Simulation summary

formula & space group & system & method & remark & result & experiment \\
\hline
HfZrSeS$_3$O$_2$ & - & 2D sheet & PBE & - & CBM effective mass 0.80 m_0 & - \\
ZrWSi$_2$ & Pmmm & - & LDA & - & calculated density 8.914 g/cm³; nearest-neighbor distance averaged over all atoms 2.607 angstrom; unit cell dimension a 3.453 angstrom; b 3.906 angstrom; length of lattice vector c 4.574 angstrom; average W-site bond length (12 nearest neighbors) 2.827 angstrom & - \\
Mg$_2$SnSiN$_4$ & I$\bar{4}$ & biaxial ε$_∥$ = -3%, (100) plane & LDA & - & hole effective mass (harmonic mean over directions) 0.974 m_0 & - \\
ordered Sc$_{0.5}$Ga$_{0.5}$N & R$\bar{3}$m & - & MS2 & - & calculated minimum direct band gap 3.216 eV & - \\
ZrSn$_2$S$_3$Se$_3$ & - & 2D sheet & LDA & - & CBM effective mass 0.39 m_0 & - \\
Fe$_2$PtPd & Pmmm & - & PBEsol & - & mean atomic volume 13.3 Å³ per atom & - \\
CoV$_2$Se$_4$ & C2/m & - & PBEsol & - & mean atomic volume 16.1 Å³ per atom & - \\
Al6N5P & P3m1 & - & PET-OMat-S (machine-learned potential) & - & elastic constant C$_{44}$ 86.76 GPa; isotropic Poisson ratio (VRH) 0.254; calculated Vickers hardness (empirical relation) 13.64 GPa; polycrystalline longitudinal sound velocity 9.458 km s⁻¹; speed of sound (shear waves, polycrystal) 5.433 km s⁻¹; Debye temperature from elastic wave velocities 787.2 K & - \\
ordered WS$_{0.5}$Se$_{1.5}$ & - & 2D sheet, both in-plane lattice constants changed by -0.5% & GFN1-xTB (tight binding) & - & calculated energy band gap 0.00 eV & - \\
GeSSe & - & 2D sheet & LAK & - & calculated minimum direct band gap 1.194 eV & - \\
CaCo2P2 & I4/mmm & - & PBEsol & - & ΔE$_f$ -0.95 eV per atom & - \\
TaVO5 & P21/m & -2% biaxial strain in the (100) plane & PBE & - & mean atomic volume 13.0 Å³ per atom & unstrained TaVO5 (Pnma): volume = 16.19 Å³/atom (diffraction) \\
rock-salt ScN & Fm-3m & - & PBEsol & - & mean atomic volume 11.1 Å³ per atom & volume = 11.39 Å³/atom (diffraction) \\
HfSSe & P3m1 & - & HSE06 & - & calculated minimum direct band gap 2.438 eV & - \\
Ti4Co5Pt & P4/mmm & - & SevenNet-l3i5 (machine-learned potential) & - & incompressibility 170 GPa & - \\
14H-SiC & - & ε$_{biax}$ = -3.6% in the (0001) plane, all other strains zero & PBEsol & - & nearest-neighbor distance averaged over all atoms 1.837 angstrom; minimum distance from C to its nearest neighbors 1.836 angstrom; longest C–neighbour distance in the first coordination sphere 1.872 angstrom & - \\
perovskite RbMnF3 & Pm-3m & -4.5% biaxial strain in the (001) plane, other dimensions held & PBE+U & - & maximum site-projected spin moment 4.569 μ_B & - \\
Si$_2$CGe & Cm & +2% strain applied along the [100] axis & r2SCAN & - & mean atomic volume 14.8 Å³ per atom & - \\
wurtzite GaSb & P6$_3$mc & -1.2% strain applied along the [11$\bar{2}$0] axis & PBE+D3 & - & lowest optical phonon frequency at Γ (imaginary shown as negative) 73.69 cm^-1 & - \\
In$_3$GaAlAs$_5$ & Cm & - & PBE & - & average As-site bond length (4 nearest neighbors) 2.603 angstrom & - \\
ordered WSe$_{1.5}$Te$_{0.5}$ & P3m1 & under 8 GPa & rev-vdW-DF2 & - & hole effective mass (harmonic mean over directions) 0.801 m_0 & - \\
InGaO$_3$ & Cm & +0.8% strain applied along the [001] axis & HSE06@PBE & - & calculated energy band gap 2.69 eV & unstrained InGaO3 (β-Ga2O3 type, C2/m): band gap = 3.3 eV (approximate) \\
Mg$_2$CdZnS$_4$ & Cm & - & PBEsol & - & incompressibility 63 GPa & - \\
AsAlO$_3$ & R3m & - & PBEsol+D3(BJ) & - & mean atomic volume 10.9 Å³ per atom & - \\
MnNiSe$_2$ & P$\bar{3}$m1 & using the FeNiSe$_2$ cell parameters & PBEsol & - & total magnetic moment per atom 0.72 μB per atom & - \\
SiO2 & P6222 & +2% uniaxial strain along [0001] & r2SCAN & - & unit cell dimension a 5.020 angstrom; length of lattice vector c 5.655 angstrom; calculated density 2.425 g/cm³; nearest-neighbor distance averaged over all atoms 1.611 angstrom; minimum distance from O to its nearest neighbors 1.611 angstrom; longest O–neighbour distance in the first coordination sphere 1.611 angstrom & unstrained SiO2 (high quartz (hexagonal, called α in source), P6222): density = 2.533 g/cm³ (high-temperature form); unstrained SiO2 (β-quartz, P6222): a = 5.01, c = 5.47 Å \\
InGaPSb & P3m1 & biaxial ε$_∥$ = -0.8%, (0001) plane & PET-OMAD-S (machine-learned potential) & - & strain energy 0.902 meV atom⁻¹; mean in-plane normal stress in the tension-positive convention -0.702 GPa & - \\
ordered TiSi$_{0.5}$Ge$_{0.5}$ & C2/m & biaxial ε$_∥$ = -2.4%, (010) plane & PBEsol & - & longest Ge–neighbour distance in the first coordination sphere 2.987 angstrom; out-of-plane strain normal to (010) 2.421 % & - \\
Na$_6$Se$_5$O & P3 & - & MACE-MPA-0 (machine-learned potential) & doubtful & incompressibility 20 GPa & - \\
Ruddlesden-Popper Sr2ZrO4 & I4/mmm & +0.8% biaxial strain in the (001) plane & PBE & - & mean atomic volume 15.9 Å³ per atom & - \\
ZnBi2Te4 & R-3m & on the lattice of MnBi2Te4 & rev-vdW-DF2 & doubtful: the gap is so narrow that the bands may be crossed or inverted & calculated minimum direct band gap 0.343 eV & - \\
AlBN2 & P3m1 & at 20 GPa & PBE & - & mean atomic volume 7.7 Å³ per atom & - \\